HSE gives PrRhSi (space group P4/nmm) (on the lattice of PrCoSi) a computed band gap of 0.00 eV. HSE06+D3(BJ) gives XeC2O4F2 (space group C2/m) (-4.5% biaxial strain in the (100) plane, other dimensions held) (remark: doubtful) a hole mass (harmonic mean over directions) of 4.593 m_e. GGA-PBEsol predicts that Ca3PbH2 (space group Cmcm) has a volume of 21.6 Å³/atom. In the lab, Ca3PbH2 (Cmcm) shows a volume of 22.45 Å³/atom (296 K, diffraction). GGA-PBEsol predicts that Ti4MnSe8 (space group C2/m) has a lattice constant a of 11.86 Å, a lattice constant b of 7.031 Å, a lattice constant c of 8.458 Å, a density of 5.757 g/cm³, a mean distance to the nearest neighbour of 2.510 Å and a β of the conventional cell of 134.1 °. HSE predicts that FeCu12In3 (space group P4/mmm) (+4.5% uniaxial strain along [100]) has a density of states within about 0.4 eV of the Fermi level of 0.248 states/eV per atom, a spin polarisation near the Fermi level of -12.36 % and a largest spin moment on one atom of 3.301 μB. r²SCAN predicts that IrCu5 (space group R32) (-0.75% biaxial strain in the (10-10) plane) has a lattice constant c of 12.57 Å, a density of 11.77 g/cm³, a mean distance to the nearest neighbour of 2.556 Å, a shortest distance from Ir to its first shell of neighbours of 2.562 Å, a longest distance from Ir to its first shell of neighbours of 2.585 Å and a strain normal to the (10-10) plane of 0.831 %. AM05+SOC predicts that MnNi2As (space group P4/mmm) (-1.6% biaxial strain in the (001) plane) has a net magnetic moment of 0.00 μB/atom. GGA-PBEsol predicts that MnO (space group Cm) has a volume of 12.1 Å³/atom. In experiments on MnO (Fm-3m), the volume is 10.98 Å³/atom (diffraction). r²SCAN gives Hf4CN2 (space group P1) (P1 order with 25% unlike pairs) a density of 13.20 g/cm³, a mean distance to the nearest neighbour of 2.231 Å, a lattice constant a of 6.194 Å, a lattice constant b of 6.226 Å and a lattice constant c of 6.409 Å. GGA-PBEsol gives AgSn5Sb4 (space group I4/mmm) a formation energy of 0.02 eV/atom. rVV10 predicts that Ga2SeTe2 (space group R-3m) has a density of states within about 0.2 eV of the Fermi level of 0.412 states/eV per atom, a shear modulus (Hill average) of 9.95 GPa, a Young's modulus (Hill average) of 27.64 GPa, an elastic constant C11 of 70.59 GPa, an elastic constant C12 of 38.90 GPa and an elastic constant C13 of 28.70 GPa. HSE predicts that Pb2SiO4 (space group Pnma) (at 5 GPa) has a computed band gap of 4.16 eV. GGA-PBEsol gives YAuO2 (space group P6_3/mmc) (+3% uniaxial strain along [11-20], other dimensions held) a mean distance to the nearest neighbour of 2.079 Å, a shortest distance from Y to its first shell of neighbours of 2.273 Å and a longest distance from Y to its first shell of neighbours of 2.297 Å. rev-vdW-DF2 predicts that K4NiO4 (space group C2/m) (spins ferromagnetic) has a net magnetic moment of 0.22 μB/atom. MS-B86bl gives Ta4SnC2As (space group P-6m2) a volume of 14.8 Å³/atom. EAM (force field) gives Ta4Pt5Pd (space group P4/mmm) (+1.5% uniaxial strain along [100]) a volume of 16.3 Å³/atom.